Computed values

## rocksalt cesium iodide
r2SCAN meta-GGA results
mean atomic volume: 59.3 Å3/atom
measured: CsI (Pm-3m): volume = 47.62 Å³/atom (diffraction)

## orthorhombic HfZrNb3CN4 in Imm2
SevenNet-0 (machine-learned potential) results
mean atomic volume: 11.6 Å3/atom

## beta-germanium(IV) nitride
DFT (PBEsol) results
mean atomic volume: 12.4 Å3/atom

## triclinic YScTa2O8 in P1
DFT (PBEsol) results
mean atomic volume: 11.5 Å3/atom

## rhombohedral In4Al4P4Sb3As in R3m
DFT (PBE) results
mean atomic volume: 27.4 Å3/atom

## wurtzite AlAs in P63mc
DFT (PBEsol) results
mean atomic volume: 23.5 Å3/atom
measured: AlAs (F-43m): volume = 22.67 Å³/atom (diffraction)

## orthorhombic zinc orthostannate (Zn2SnO4) in Pbam
DFT (PBE) results
mean atomic volume: 12.1 Å3/atom

## alpha-quartz silicon dioxide
DFT (PBEsol) results
mean atomic volume: 12.9 Å3/atom
measured: volume = 12.54 Å³/atom (diffraction)

## rhombohedral GeBiSbTe4 in R3m
rev-vdW-DF2 results
mean atomic volume: 31.8 Å3/atom

## L12 Cu3Ag in Pm-3m
PET-MAD-S 1.6 (machine-learned potential) results
mean atomic volume: 13.0 Å3/atom

## monoclinic CoPdGe2 in P2_1
DFT (PBEsol) results
mean atomic volume: 13.8 Å3/atom

## rhombohedral Sn5SSe4 in R-3m
DFT (PBEsol) results
mean atomic volume: 25.7 Å3/atom

## δ′-Ti2N in I41/amd
r2SCAN meta-GGA results
mean atomic volume: 12.6 Å3/atom
measured: volume = 12.58 Å³/atom (diffraction)

## orthorhombic SrCaZnN2 in Cmcm
DFT (PBEsol) results
mean atomic volume: 17.2 Å3/atom

## orthorhombic TaAl in Cmmm
DFT (PBE) results
mean atomic volume: 16.8 Å3/atom

## Sn5GeSi2 in I-42m
DFT (PBEsol) results
mean atomic volume: 29.2 Å3/atom

## Zr2Sc2InGa in P-6m2
DFT-LDA results
mean atomic volume: 20.1 Å3/atom

## rocksalt magnesium sulphide in Fm-3m
PET-OMat-S (machine-learned potential) results
mean atomic volume: 17.8 Å3/atom
measured: volume = 17.61 Å³/atom (diffraction)

## tetragonal V2FePd in P4/mmm
DFT (PBE) results
mean atomic volume: 13.0 Å3/atom

## monoclinic Mg2Zn2CdO5 in Cm
MACE-MPA-0 (machine-learned potential) results
mean atomic volume: 13.1 Å3/atom

## trigonal CrMnTe2 in P-3m1
DFT (PBEsol) results
mean atomic volume: 21.0 Å3/atom

## tetragonal SrCaZrTiO6 in I-4
r2SCAN+D3(BJ) results
mean atomic volume: 12.4 Å3/atom

## BAlN2 in Pmn21
PET-MAD-S 1.6 (machine-learned potential) results
mean atomic volume: 8.0 Å3/atom

## 1T-SnSSe
r2SCAN+rVV10 results
mean atomic volume: 24.6 Å3/atom

## orthorhombic Tl2Ga2TeSe3 in Fmm2
DFT (PBEsol) results
mean atomic volume: 26.5 Å3/atom

## orthorhombic InGaSb2 in Pmn2_1
r2SCAN meta-GGA results
mean atomic volume: 31.9 Å3/atom

## rhombohedral InAlS3 in R32
PET-MAD-S 1.6+D3(BJ) (machine-learned potential) results
mean atomic volume: 19.4 Å3/atom

## cubic vanadium (V) in Im-3m
EAM (force field) results
mean atomic volume: 13.9 Å3/atom
measured: volume = 13.72 Å³/atom (diffraction)

## rhombohedral InGaCuO4 in R3m
MACE-MPA-0 (machine-learned potential) results
mean atomic volume: 12.0 Å3/atom

## cadmium telluride (CdTe)
PBE+D3(BJ) results
mean atomic volume: 35.2 Å3/atom
measured: volume = 34.01 Å³/atom (diffraction)

## monoclinic Pd2Pt2SiGe3 in Pm
DFT (PBEsol) results
mean atomic volume: 15.7 Å3/atom

## monoclinic TiNb5CrWC4 in Pm
PET-OMat-S (machine-learned potential) results
mean atomic volume: 13.4 Å3/atom